Simulation summary

We ran r²SCAN on ordered PbS₀.₂Te₀.₈ (C2/m) and found that its heat of formation is -0.53 eV/atom.
We ran PBEsol+D3(BJ) on a (100) slab of ordered Hg₀.₅Zn₀.₅Se (~11 Å slab cut parallel to {10-10} of the hexagonal parent structure, with Te occupying the outermost Se sites) and found that its calculated energy gap is 0.67 eV.
When a (112̄0) slab of strontium ruthenium osmium oxide SrRuOsO₆ (P312) (film 7.9 angstroms in thickness) is calculated with GGA-PBEsol, the E_vac − E_VBM is 4.95 eV.
When Sc2SeSTe (Cm) is calculated with rVV10, the heat of formation is -1.58 eV/atom.
When Co2AuSn4 (R-3m) is calculated with r²SCAN, the density of states within about 0.4 eV of the Fermi energy is 0.547 states/eV per atom.
We ran GGA-PBEsol on Zr2TiIn (P4/mmm) and found that its density of states within about 0.4 eV of the Fermi energy is 1.085 states/eV per atom.
When a (100) slab of Mn-Ni compound Mn₃Ni (I4/mmm) (film 3.5 angstroms in thickness) is calculated with GGA-PBEsol, the work function Φ is 3.82 eV.
When Al₂Ga₂RuSc₃Zn (Amm2) is calculated with PET-MAD-S 1.6 (machine-learned potential), the volume per atom is 17.3 A^3/atom.
We ran GGA-PBEsol on Ca2FeIrO6 (C2/m) (remark: not the ground state) and found that its density of states within about 0.4 eV of the Fermi energy is 0.602 states/eV per atom, its spin polarization around the Fermi energy is -31.63 % and its maximum site-projected spin moment is 1.961 μB.
When a neutral In vacancy in Ba2SrInO (P4/mmm) (40-atom cell, from the pure elements) is calculated with r²SCAN (remark: doubtful), the E_form is 1.83 eV.
We ran HSE on the Ta-W-Mo compound TaW₈Mo₃ (C2/m) and found that its density of states within about 0.4 eV of the Fermi energy is 0.352 states/eV per atom.
When a neutral H interstitial in NbWMo2C2 (P21) (24-atom cell, from the pure elements) is calculated with GGA-PBEsol, the E_form is -0.09 eV.
We ran r²SCAN on a (100) slab of Ag-Sn compound Ag₂Sn (I4/mmm) (film 5.5 angstroms in thickness) and found that its surface energy per unit area is 0.67 J m⁻².
When a neutral N interstitial in CaAg2Ga2 (P4/nmm) (30-atom cell) is calculated with r²SCAN+SOC, the density of states within about 0.4 eV of the Fermi energy is 0.373 states/eV per atom.
We ran r²SCAN on a (112̄0) slab of lanthanum scandium selenide LaScSe₂ (R3̄m) (film 4.0 angstroms in thickness) and found that its calculated energy gap is 0.00 eV.
When As₄Ga₈N₃Sb (P3m1) is calculated with GGA-PBEsol, the elastic constant C33 is 180.5 GPa, the elastic constant C44 is 34.75 GPa and the ν_VRH is 0.308.
When the (100) surface of Pd4Au3Al (I4/mmm) (4.1 Å film) is calculated with WC, the work function Φ is 5.09 eV.
We ran r²SCAN on the (11-20) surface of ZnIr2Sn2 (P-3m1) (8.7 Å film) and found that its work function Φ is 4.71 eV.
We ran r²SCAN on a neutral Ar interstitial in RhP3 (Im-3) (32-atom cell) and found that its density of states within about 0.4 eV of the Fermi energy is 0.117 states/eV per atom.
We ran MS-B86bl on the palladium indium mercury selenide Pd₁₀InHgSe₂ (I4/mmm) and found that its density of states within about 0.4 eV of the Fermi energy is 0.361 states/eV per atom.
When a (001) slab of monoclinic NaS₂Sb (film 5.7 angstroms in thickness) is calculated with HSEsol, the calculated min. direct gap is 1.748 eV. Experiment gives NaS2Sb (alloy, Fm-3m) a smallest direct gap of 2.0 eV (film, optical absorption).
When the barium ruthenium phosphide BaRuP (P4/nmm) is calculated with r²SCAN, the volume per atom is 27.4 A^3/atom.
When tellurium replacing bromine in ordered ZrBr₁.₅Cl₁.₅ (P6̄2m) (substituted fraction x = 1/9) is calculated with HSE06+D3(BJ), the calculated widest gap in the density of states around EF is 0.309 eV and the calculated gap between the highest occupied and lowest unoccupied levels is 0.000 eV.
When CrISe (P2₁/m) is calculated with HSE, the calculated widest gap in the density of states around EF is 1.434 eV, the calculated gap between the highest occupied and lowest unoccupied levels is 1.434 eV and the maximum site-projected spin moment is 3.197 μB.